Simulation summary

r²SCAN run on copper chromium disulfide (CuCrS2) (R3m, No. 160) finished: V/N = 16.3 Å^3/atom [experimental value: volume = 16.35 Å³/atom (diffraction)]
EAM (force field) run on W (Pm-3n) finished: V/N = 15.2 Å^3/atom [experimental value: volume = 16.42 Å³/atom (diffraction)]
MACE-MPA-0 (machine-learned potential) run on Ag2PbGeS4 (Aem2) finished: V/N = 25.4 Å^3/atom
PBE run on TaNbO5 (P21/m) finished: V/N = 14.2 Å^3/atom
PBE run on germanium monosulfide (GeS) (R3m, No. 160) finished: V/N = 20.8 Å^3/atom [experimental value: GeS (Pnma): volume = 20.54 Å³/atom (diffraction)]
SevenNet-l3i5 (machine-learned potential) run on HfSn3O8 (C2/m, No. 12) finished: V/N = 12.7 Å^3/atom
GFN1-xTB (tight binding) run on zinc blende indium phosphide finished: V/N = 26.7 Å^3/atom [experimental value: volume = 25.03 Å³/atom (diffraction)]
r²SCAN+rVV10 run on bismuth telluride (Bi2Te3) (R-3m, No. 166) finished: V/N = 35.1 Å^3/atom [experimental value: volume = 33.87 Å³/atom (diffraction)]